Calculated properties

PET-OMat-S (machine-learned potential) run on ZnPdCa4 [P4/mmm, no. 123] finished: V/N = 29.5 A^3/atom
PBEsol run on 33R-carborundum, +0.5% biaxial strain parallel to (11-20) finished: V/N = 10.4 A^3/atom; vs expt.: unstrained SiC (P3m1): volume = 10.34 Å³/atom (diffraction)
r2SCAN run on Al3Rh2Pd [P-3m1, no. 164] finished: V/N = 13.6 A^3/atom
r2SCAN run on AlGa2InSb3As [Amm2, no. 38] finished: V/N = 28.9 A^3/atom
BEEF-vdW run on CuRuNbHf [Pmmm, no. 47] finished: V/N = 16.5 A^3/atom
r²SCAN+SOC run on Au4HfY [P4/mmm, no. 123] finished: V/N = 19.4 A^3/atom
PET-MAD-S 1.6+D3(BJ) (machine-learned potential) run on InSbCl6 [P312] finished: V/N = 28.1 A^3/atom
GFN1-xTB (tight binding) run on 2H-NbS2 [P63/mmc], -2.4% biaxial strain in the (0001) plane (remark: doubtful: it relaxed to a cell whose proportions differ from the given one's by over 8%) finished: V/N = 15.0 A^3/atom
PET-OMAD-S (machine-learned potential) run on Hf4Au4InGa3 [P-43m], at 1 GPa finished: V/N = 20.1 A^3/atom
HSE06 run on A15 AuV3 [Pm-3n, no. 223], +1.6% biaxial strain parallel to (110) finished: V/N = 14.3 A^3/atom; vs expt.: unstrained AuV3 (Pm-3m): volume = 15.57 Å³/atom (diffraction)
PBEsol run on Cu4ScLuO8 [I-4, no. 82] finished: V/N = 10.1 A^3/atom
Stillinger-Weber (force field) run on Cd4S3Te [Cm], -1.5% uniaxial strain along [100] finished: V/N = 26.7 A^3/atom
SevenNet-0 (machine-learned potential) run on Pd2Co2SrBa3N2 [Fmmm, no. 69] finished: V/N = 23.2 A^3/atom
r2SCAN run on BaCaAlAu2 [I-4m2] finished: V/N = 26.5 A^3/atom
r2SCAN run on GdIr2Ga2 [I4/mmm] finished: V/N = 17.9 A^3/atom
PET-OMat-S (machine-learned potential) run on Ag3AuHf2 [P4mm, no. 99] finished: V/N = 18.8 A^3/atom
PET-OMat-S (machine-learned potential) run on AuPtAg10 [Fmmm, no. 69] finished: V/N = 17.5 A^3/atom
PBEsol run on ZrBaAsPO8 [Cm, no. 8] finished: V/N = 15.4 A^3/atom
MS0 run on CaAl2O4 [Fd-3m] finished: V/N = 10.9 A^3/atom; vs expt.: CaAl2O4 (P21/c): volume = 12.76 Å³/atom (diffraction)
PBEsol run on CuMoZrHf [P4mm, no. 99] finished: V/N = 17.3 A^3/atom
MS-B86bl run on InAuSe4 [C2/m, no. 12] finished: V/N = 24.9 A^3/atom
OFR2 run on Cu2BaSi [P63/mmc, no. 194] finished: V/N = 20.7 A^3/atom
PET-OMat-S (machine-learned potential) run on CaBa2Te3 [P-3m1, no. 164] finished: V/N = 40.4 A^3/atom
r2SCAN run on HfZn2O4 [C2/m, no. 12], +0.5% biaxial strain parallel to (010) finished: V/N = 12.8 A^3/atom